DFT results

| crystal | space group | case | lab value | method | cell volume per atom [Å3/atom] |
|---|---|---|---|---|---|
| BeCd2O3 | Imm2 | -2.4% biaxial strain in the (001) plane | - | DFT (r2SCAN) | 12.1 |
| Zn2SiO4 | Cmmm | - | Zn2SiO4 (R-3): volume 12.42 Å³/atom (diffraction) | DFT (PBEsol) | 9.6 |